{"formula": "Mn₂RhGe", "sg": "P4/mmm", "xc": "HSE06", "volume [Å³ per atom]": 14.8}
{"formula": "Ba₄AuZn", "sg": "P4/mmm", "xc": "optPBE-vdW", "volume [Å³ per atom]": 42.3}
{"formula": "half-Heusler TiIrAs", "xc": "SCAN", "volume [Å³ per atom]": 16.7}
{"formula": "ordered Zn₀.₂₅Hg₀.₇₅Se", "sg": "P-43m", "xc": "PBEsol", "volume [Å³ per atom]": 27.2}
{"formula": "ordered CaBr₀.₅Cl₃.₅", "sg": "P1", "xc": "r2SCAN", "volume [Å³ per atom]": 27.4}
{"formula": "beta-SrCN2", "sg": "R-3m", "case": "at 2 GPa", "lab value": "SrCN2 (R-3m) at ambient pressure: volume = 17.12 Å³/atom (293 K, diffraction)", "xc": "PET-OMat-S (machine-learned potential)", "volume [Å³ per atom]": 17.0}
{"formula": "Mg₃BN₃", "sg": "P4/mmm", "lab value": "Mg3BN3 (P63/mmc): volume = 12.46 Å³/atom (diffraction)", "xc": "HSE06", "volume [Å³ per atom]": 10.6}
{"formula": "Zr3NiO", "sg": "Cmcm", "case": "-1% biaxial strain in the (001) plane", "xc": "MACE-MPA-0 (machine-learned potential)", "volume [Å³ per atom]": 16.4}